Simulation summary

compound & space group & case & method & remark & result & lab value \\
\hline
IIn₂Sb & #186 & +2% biaxial strain in the (0001) plane & PBE+D3(BJ) & doubtful & average electronic part of the relative permittivity 12.01; directionally averaged long-wavelength refractive index 3.466 & - \\
rock-salt BaS & Fm-3m & +2% uniaxial strain along [110] & PW91 & without LO-TO splitting & highest optical phonon frequency at Γ 143 cm⁻¹ & unstrained BaS (Fm-3m): highest zone-centre phonon 150 cm⁻¹ (infrared reflection TO mode) \\
Cd4SeTe3 & P3m1 & -2% biaxial strain in the (0001) plane & PBE0@PBE & - & computed minimum direct energy gap 1.634 eV & - \\
O₄SiZr & #65 & - & r2SCANh & - & computed minimum direct energy gap 2.821 eV & - \\